DFT results

double perovskite cesium sodium indium chloride by DFT-r2SCAN → volume 29.4 Å³ per atom
HgTiPt2 [Fm-3m] by DFT-PBEsol → volume 16.3 Å³ per atom
zinc-blende aluminium arsenide, -2% biaxial strain in the (001) plane by DFT-r2SCAN → volume 22.4 Å³ per atom [experiment: unstrained AlAs (F-43m): volume 22.67 Å³/atom (diffraction)]
IrCo3Si4 [R3] by GFN1-xTB (tight binding) → volume 12.4 Å³ per atom
W2CuPt [Pmm2] by DFT-r2SCAN → volume 14.7 Å³ per atom
In3GaAlSb5 [Cm], +1.5% uniaxial strain along [100] by PET-MAD-S 1.6+D3(BJ) (machine-learned potential) → volume 32.2 Å³ per atom
ordered Zr0.5Ti0.5O2 [Cmmm], -1.5% uniaxial strain along [001] by DFT (LDA) → volume 11.2 Å³ per atom
GeNi2O4 [Fd-3m] by DFT-PBEsol → volume 9.9 Å³ per atom
NbTi3Si2Ge2 [Pmmm], at 5 GPa by DFT-PBEsol → volume 14.7 Å³ per atom
Ga3YN4 [Amm2] by DFT-PBEsol → volume 12.9 Å³ per atom
ScGaO3 [R3c] by SevenNet-l3i5 (machine-learned potential) → volume 11.0 Å³ per atom
lonsdaleite germanium by Tersoff (force field) → volume 22.6 Å³ per atom [experiment: Ge (Fd-3m): volume 22.64 Å³/atom (298 K, diffraction)]
InGaAl2O6 [R3], +3% uniaxial strain along [11-20] by SevenNet-0+D3(BJ) (machine-learned potential) → volume 9.9 Å³ per atom
rutile titanium(IV) oxide by DFT-PBEsol → volume 10.3 Å³ per atom [experiment: volume 10.38 Å³/atom (diffraction)]
halite (common salt) by CHGNet 0.3.0 (machine-learned potential) → volume 23.1 Å³ per atom [experiment: volume 22.43 Å³/atom (298 K, diffraction)]
GeSiO4 [P21], +0.75% biaxial strain in the (001) plane by PET-OMat-S+D3(BJ) (machine-learned potential) → volume 14.3 Å³ per atom
Ga2AlN3 [Cc] by MACE-MPA-0 (machine-learned potential) → volume 11.3 Å³ per atom
diamond-cubic elemental silicon [Fd-3m], at 10 GPa by SCC-DFTB (tight binding) → volume 18.6 Å³ per atom [experiment: Si (Fd-3m) at ambient pressure: volume 20.02 Å³/atom (300 K, diffraction)]
Ag2PdSn [Pm] by MACE-MPA-0 (machine-learned potential) → volume 18.3 Å³ per atom
ZrFePd [Imma] by DFT-PBE → volume 16.2 Å³ per atom
stishovite (silicon(IV) oxide), at 3 GPa by DFT-PBEsol → volume 7.9 Å³ per atom [experiment: SiO2 (P42/mnm) at ambient pressure: volume 7.76 Å³/atom (diffraction)]
zinc-blende ZnS [F-43m] by DFT-r2SCAN → volume 19.6 Å³ per atom [experiment: volume 20.51 Å³/atom (diffraction)]
Pb2HfTiO6 [I4mm], -1% biaxial strain in the (100) plane by PET-OMAD-S+D3(BJ) (machine-learned potential) → volume 12.7 Å³ per atom
AuSi2N3 [Cmc2_1], -1.2% biaxial strain in the (100) plane by DFT-r2SCAN → volume 10.9 Å³ per atom